Calculated properties

According to r²SCAN+rVV10, Rb₂CrI₄ (Cmce, #64) has an average volume per atom of 41.3 A^3/atom.
According to r²SCAN, TiRhZn₂ (Fm3̄m, #225) has an average volume per atom of 13.9 A^3/atom.
According to r²SCAN, LaRhIn2 (Cmcm) has an average volume per atom of 23.2 A^3/atom. Measurements on it find a volume of 22.85 Å³/atom (diffraction).
According to r²SCAN, Ba₂TaMoO₆ (Fm3̄m, #225) has an average volume per atom of 13.8 A^3/atom.
According to r²SCAN+U, Li2CrF4 (Immm) has an average volume per atom of 12.2 A^3/atom.
According to r²SCAN+rVV10, Cs2SnI2Cl4 (I4/mmm) has an average volume per atom of 34.8 A^3/atom.
According to PBE, MgNiRuB2 (F222) has an average volume per atom of 12.6 A^3/atom.
At the r²SCAN level, Lu₂Fe₁₄Co₃ (R3̄m, #166) shows an average volume per atom of 13.3 A^3/atom.
According to r²SCAN+U, RbHgFeF6 (F-43m) has an average volume per atom of 16.9 A^3/atom.
At the PBE level, cubic strontium disilicide shows an average volume per atom of 23.5 A^3/atom. Experiment gives SrSi2 (P4332) a volume of 23.26 Å³/atom (diffraction).
According to r²SCAN, La₄Y₇Mg₇Cu₂ (P4mm, #99) has an average volume per atom of 27.8 A^3/atom.
At the PBE level, KB₂F₇ (C2, #5) shows an average volume per atom of 19.9 A^3/atom.
At the r²SCAN+rVV10 level, As2O3 (C2) shows an average volume per atom of 16.5 A^3/atom. Experiment gives As2O3 (P21/c) a volume of 16.34 Å³/atom (298 K, diffraction).
According to r²SCAN, LiFePdF₆ (P3̄1c, #163) has an average volume per atom of 11.3 A^3/atom.
According to r²SCAN+U, Ca₂Cr₅O₁₀ (C2/m, #12) has an average volume per atom of 11.9 A^3/atom.
At the r²SCAN level, Sc₂ZrCl₄ (P2₁/m, #11) shows an average volume per atom of 25.0 A^3/atom.
According to PBE, GeIrTe (P2₁/c, #14) has an average volume per atom of 20.7 A^3/atom.
At the r²SCAN+rVV10 level, Cu₄NiTiSe₄ (I4̄, #82) shows an average volume per atom of 17.6 A^3/atom.
According to r²SCAN, KLuHgTe₃ (R3̄m, #166) has an average volume per atom of 35.1 A^3/atom.
According to r²SCAN, KPtGa₂ (R3̄m, #166) has an average volume per atom of 24.4 A^3/atom.
At the r²SCAN+U level, RbFe₂F₇ (P4/mmm, #123) shows an average volume per atom of 16.4 A^3/atom.
At the r²SCAN+U+rVV10 level, ScCrF₅ (P1̄, #2) shows an average volume per atom of 14.1 A^3/atom.
According to r²SCAN+U, RbFeF4 (P-62m) has an average volume per atom of 16.3 A^3/atom. As measured, RbFeF4 (Pbcm) has a volume of 15.10 Å³/atom (diffraction).
At the r²SCAN level, Gd3AlO6 (Cmc21) shows an average volume per atom of 13.6 A^3/atom.